{"formula": "InSc2N3 (0 1 0)", "sg": "Immm", "case": "9.1 Å film", "xc": "PBEsol", "theoretical band gap [eV]": 1.13}
{"formula": "KSbO3 (potassium metaantimonate)", "sg": "R-3", "case": "(10-11) face, 18.2 Å film", "xc": "PBEsol+D3", "theoretical band gap [eV]": 2.57}
{"formula": "PbScY (1 0 0)", "sg": "I4/mmm", "case": "6.7 Å film", "xc": "r2SCAN", "theoretical band gap [eV]": 0.00}
{"formula": "ordered Hf0.5Ti0.5O2 (0 0 1)", "sg": "C2/m", "case": "6.5 Å film", "xc": "optB88-vdW", "theoretical band gap [eV]": 3.80, "experimental value": "Hf0.5Ti0.5O2 (orthorhombic, Pbcn): optical gap 3.42 eV (film, as deposited, indirect allowed transition, XPS Hf:Ti 0.48:0.52, optical absorption)"}
{"formula": "TiCoCuAl", "sg": "Pmm2", "xc": "r2SCAN", "theoretical band gap [eV]": 0.00}
{"formula": "CaMoO4 (calcium molybdate)", "case": "slab cut parallel to the (001) plane, about 8 Å thick", "xc": "HSE06@PBE", "theoretical band gap [eV]": 5.22}
{"formula": "3R-MoS2", "sg": "R3m", "case": "sheet, 2 layers", "xc": "HSE06@PBE", "theoretical band gap [eV]": 1.77}
{"formula": "Co (cobalt)", "case": "slab cut parallel to the (10-10) plane, about 11 Å thick", "xc": "LDA (VWN)", "theoretical band gap [eV]": 0.00}
{"formula": "Cd4S2TeSe", "sg": "Pm", "xc": "HSE06@PBE", "theoretical band gap [eV]": 0.93}
{"formula": "NbP (niobium phosphide)", "sg": "I41md", "xc": "HSEsol", "theoretical band gap [eV]": 0.00, "experimental value": "band gap 0 eV (a metal, no gap)"}
{"formula": "ordered Ge0.5Si0.5O2 (0 1 0)", "sg": "Cmmm", "case": "12.3 Å film", "xc": "PBEsol", "theoretical band gap [eV]": 2.33}
{"formula": "zinc-blende HgSe", "sg": "F-43m", "xc": "r2SCANh", "theoretical band gap [eV]": 0.30, "experimental value": "band gap 0.0 eV (zero-gap material)"}